CdZnS2 (R3m) (-0.5% biaxial strain in the (10-10) plane) was studied in DFT-PBEsol, where its volume equals 21.8 Å³/atom.
Within DFT-PBEsol, 2H-Ge (uniaxial strain ε = +1% along [11-20]) is found to have a volume of 23.1 Å³/atom. Experiment gives unstrained Ge (Fd-3m) a volume of 22.63 Å³/atom (298 K, diffraction).
Within EAM (force field), W3Ag (R-3m) is found to have a volume of 16.6 Å³/atom.
Au2CuSn3 (P6_3/mcm) (+2% (0001) biaxial strain) was studied in PET-MAD-S 1.6 (machine-learned potential), where its volume equals 22.1 Å³/atom.